Simulation summary

crystal & symmetry & system & method & remark & result & measured \\
\hline
Ir & - & at 4 GPa & r2SCAN & - & DOS near E$_F$ (about ±0.2 eV) 0.867 states/eV per atom; ⟨v$_F$⟩ 8.294 10⁵ m/s; melting point 2508 K & Ir (Fm-3m) at ambient pressure: melting point 2440 °C, or 2713 K \\
In$_6$BP$_5$As$_2$ & I4mm & - & GFN1-xTB (tight binding) & - & volume per atom 19.2 A^3/atom & - \\
PbMgSSe & P$\bar{6}$m2 & - & PBE & doubtful: it includes the strain energy of another functional's geometry & formation energy -0.73 eV atom⁻¹ & - \\
Co$_2$AgCu$_3$ & Pm & - & PBEsol & - & volume per atom 12.0 A^3/atom & - \\
zinc blende AlP & - & +1.5% uniaxial strain along [001] & GFN1-xTB (tight binding) & - & volume per atom 21.6 A^3/atom & - \\
ZnGe4S5 & I4/mmm & - & PBEsol & - & mass density 4.629 g/cm3; mean NN distance 2.514 Å; cell parameter a 3.754 Å; length of lattice vector c 26.27 Å; average distance from the Zn site to its 6 nearest neighbors 2.586 Å & - \\
Cu$_3$Al$_5$ & Pmm2 & -2.25% uniaxial strain along [001], other dimensions held & PBE+D3(BJ) & - & DOS near E$_F$ (about ±0.2 eV) 0.333 states/eV per atom & - \\
WS$_2$ & P6$_3$/mmc & +2.4% biaxial strain in the (0001) plane, other dimensions held & PBE+D3(BJ) & - & calculated band gap 0.81 eV & WS2 (layered van der Waals crystal, P63/mmc): band gap 1.4 eV (300 K, ionic liquid-gated ambipolar transistor transfer curves) \\
SnGe3 & P3m1 & -0.8% biaxial strain in the (0001) plane & PET-OMat-S (machine-learned potential) & - & volume per atom 26.7 A^3/atom & - \\
ordered W$_{0.6}$Mo$_{0.4}$ & Fmmm & -3% biaxial strain in the (001) plane, other dimensions held & PBE & - & DOS near E$_F$ (about ±0.2 eV) 0.528 states/eV per atom; average in-plane stress (σ$_{xx}$ + σ$_{yy}$)/2 (tensile > 0) -24.12 GPa & - \\
ordered Zr$_{0.5}$Ti$_{0.5}$N & R$\bar{3}$m & +1.5% biaxial strain in the (0001) plane & PBEsol & - & cell parameter a 3.150 Å; length of lattice vector c 30.04 Å; mass density 6.451 g/cm3; mean NN distance 2.196 Å; shortest bond length from N to its first coordination sphere 2.157 Å; longest N bond length in the first coordination shell 2.259 Å & - \\
cubic perovskite KNiF$_3$ & Pm$\bar{3}$m & -1.5% biaxial strain in the (001) plane & HSE06 & - & calculated band gap 6.16 eV & unstrained KNiF3 (cubic perovskite, Pm-3m): band gap 6.2 eV (approximate value) \\
HfWO$_5$ & Amm2 & - & PBE & - & volume per atom 14.1 A^3/atom & - \\
CuAl2-type Zr$_2$Ni & - & - & PBE & - & DOS near E$_F$ (about ±0.2 eV) 1.089 states/eV per atom & - \\
TaNbO5 & Cm & +2.25% shear strain between [100] and [010] & PBE0@PBE & - & calculated band gap 4.75 eV & - \\
ordered BaZr$_{0.5}$Ti$_{0.5}$O$_3$ & Amm2 & - & rSCAN & doubtful: it includes the strain energy of another functional's geometry & formation energy -3.51 eV atom⁻¹ & - \\